DFT-HSE06 predicts that V2SiO4 [Fd-3m] has a maximum absolute site-projected moment within V spheres of 2.15 μ_B.
DFT-HSE06 gives CoRaCl4 [I41/amd] a maximum absolute site-projected moment within Co spheres of 2.60 μ_B.
DFT-HSE06 gives V3SnCl8 [R-3m] a maximum absolute site-projected moment within V spheres of 2.53 μ_B.
DFT-HSE06 gives Pd3NiK2F12 [P1] a maximum absolute site-projected moment within Ni spheres of 1.74 μ_B and a maximum absolute site-projected moment within Pd spheres of 1.44 μ_B.
DFT-HSE06 gives CaAgC2O6 [C2/c] a maximum absolute site-projected moment within Ag spheres of 0.46 μ_B.
DFT-HSE06 predicts that Na3ScCr2O6 [C2/m] has a maximum absolute site-projected moment within Cr spheres of 2.49 μ_B.
DFT-HSE06 gives CsCr3O8 [Pnma] a maximum absolute site-projected moment within Cr spheres of 2.37 μ_B.
DFT-HSE06 gives Pb2CoTeO6 [R-3] a maximum absolute site-projected moment within Co spheres of 2.64 μ_B. Measurements on Pb2CoTeO6 (monoclinic ordered double perovskite, P21/c) find an ordered moment of 2.43 μB (for Co, 5 K, neutron powder diffraction).
DFT-HSE06 predicts that VPuF6 [P-1] has a maximum absolute site-projected moment within Pu spheres of 4.41 μ_B and a maximum absolute site-projected moment within V spheres of 1.53 μ_B.
DFT-HSE06 gives NiCaO3 [R-3c] a maximum absolute site-projected moment within Ni spheres of 0.77 μ_B and a maximum absolute site-projected moment within O spheres of 0.25 μ_B.
DFT-HSE06 gives Pa2Se4I [Ima2] a maximum absolute site-projected moment within Pa spheres of 0.93 μ_B.
DFT-HSE06 predicts that MnMgTlCl5 [C2/c] has a maximum absolute site-projected moment within Mn spheres of 4.35 μ_B.
DFT-HSE06 predicts that Pb2MnV2O9H [P21/m] has a maximum absolute site-projected moment within Mn spheres of 3.32 μ_B.
DFT-HSE06 predicts that K2TaF6 [P42/mnm] has a maximum absolute site-projected moment within Ta spheres of 0.42 μ_B.
DFT-HSE06 predicts that AuCuF5 [P-1] has a maximum absolute site-projected moment within Cu spheres of 0.82 μ_B.
DFT-HSE06 predicts that Sr2N2Br [C2/c] has a maximum absolute site-projected moment within N spheres of 0.14 μ_B.
DFT-HSE06 predicts that VPbRbBr6 [C2] has a maximum absolute site-projected moment within V spheres of 1.85 μ_B.
DFT-HSE06 predicts that Ce2I3Cl3 [P-6] has a maximum absolute site-projected moment within Ce spheres of 1.00 μ_B.
DFT-HSE06 predicts that PdCuO3 [Cmc21] has a maximum absolute site-projected moment within Cu spheres of 0.76 μ_B and a maximum absolute site-projected moment within O spheres of 0.13 μ_B.
DFT-HSE06 gives Pa2CTe2 [C2/m] a maximum absolute site-projected moment within Pa spheres of 0.72 μ_B.
DFT-HSE06 predicts that Li4FeSi2O7 [Cc] has a maximum absolute site-projected moment within Fe spheres of 3.33 μ_B.
DFT-HSE06 gives Mn(H2SO4)2(HSO4)2 [P21/c] a maximum absolute site-projected moment within Mn spheres of 4.27 μ_B.
DFT-HSE06 predicts that chenite (Pb4CuS2O14H6) has a maximum absolute site-projected moment within Cu spheres of 0.76 μ_B.
DFT-HSE06 gives AgKIBr6 [P1] a maximum absolute site-projected moment within Ag spheres of 0.25 μ_B and a maximum absolute site-projected moment within Br spheres of 0.15 μ_B.